Computed values

Crystal	Symmetry	Case	Functional	Result	experiment
cubic perovskite BaFeO3	-	-	LDA	density of states within about 0.2 eV of the Fermi level 0.247 states/eV per atom; spin polarisation near the Fermi level -29.78 %; largest spin moment on one atom 2.673 μB	-
Al2B3N5	Imm2	-	PET-OMat-S+D3(BJ) (machine-learned potential)	volume 8 Å³ per atom	-
EuC2	I4/mmm	(001)-plane biaxial strain: +2%	PET-OMat-S (machine-learned potential)	volume 17 Å³ per atom	unstrained EuC2 (C2/c): volume 18.70 Å³/atom (298 K, diffraction)
MgHgS2	R3m	-	PBEsol	hole mass (harmonic mean over directions) 0.265 m_e; shear modulus (Hill average) 16.52 GPa; Young's modulus (Hill average) 45.29 GPa; energy relative to the P-4m2 structure 1.55 meV/atom; longitudinal speed of sound in a polycrystal 4.012 km/s	-
LaIn	Imma	-	AM05	energy of formation -0.5 eV per atom	-
GaAsS4	I-4	4.5 GPa	vdW-DF3-opt2	volume 20 Å³ per atom	-
Na2GeBr3Cl	Amm2	-	HSE06	volume 29 Å³ per atom	-
Al3AsSb2	Imm2	-	r2SCAN	hole mass (harmonic mean over directions) 0.225 m_e	-
Au3AgZn4	R-3m	5 GPa	MACE-MPA-0 (machine-learned potential)	lowest optical phonon at the zone centre (negative if imaginary) 45.24 cm⁻¹	-
Ta2PtPd	Cmmm	-	HSEsol	bulk modulus 263 GPa	-
Si3GeC4	P-43m	-	PBEsol	mean lattice thermal conductivity at 300 K 206.3 W/(m K)	-
tetragonal GeP	I4mm	-	OFR2	density of states within about 0.2 eV of the Fermi level 0.202 states/eV per atom; mean Fermi velocity 14.93 10⁵ m/s	-
ScNiSi	P-62m	on the lattice of ScNiAl	r2SCAN	mean distance to the nearest neighbour 2.576 Å; mean distance from the Si site to its 12 nearest neighbours 2.815 Å	-
NiPdO2	I4122	-	PET-OMAD-S (machine-learned potential)	bulk modulus 183 GPa	-
BaSrMo2O8	I-4m2	-	PBEsol	static permittivity 8	BaSrMo2O8 (alloy, I41/a): static permittivity 10.58 (95% dense, 295 K, dielectric measurement at 5 MHz)
SrPtAs	P63/mmc	-	PET-OMat-S (machine-learned potential)	volume 24 Å³ per atom	-
WPt2	I4/mmm	in the unit cell of TaPt2	LDA	density of states within about 0.2 eV of the Fermi level 0.616 states/eV per atom; mean Fermi velocity 2.265 10⁵ m/s	-
LiCdAlTe3	Cm	-	SCAN	theoretical band gap 1.7 eV	-
Ag2In2SeS3	C2	+0.5% biaxial strain in the (001) plane	SevenNet-l3i5 (machine-learned potential)	lowest optical phonon at the zone centre (negative if imaginary) 34.14 cm⁻¹	-
ScTe2	C2/m	-	r2SCAN	volume 28 Å³ per atom	-
TiSi2C3	P3m1	-	PBEsol	lowest optical phonon at the zone centre (negative if imaginary) 128.6 cm⁻¹	-
CdZn3Se3Te	P3m1	under uniaxial strain of +0.75% in the [11-20] direction	optPBE-vdW	lowest optical phonon at the zone centre (negative if imaginary) 26.17 cm⁻¹	-
Sc2MnNbO7	Cm	-	HISS	theoretical band gap 4.7 eV	-
NbS2F2	P-1	-	HSE06+D3(BJ)	lowest optical phonon at the zone centre (negative if imaginary) 122.7 cm⁻¹	-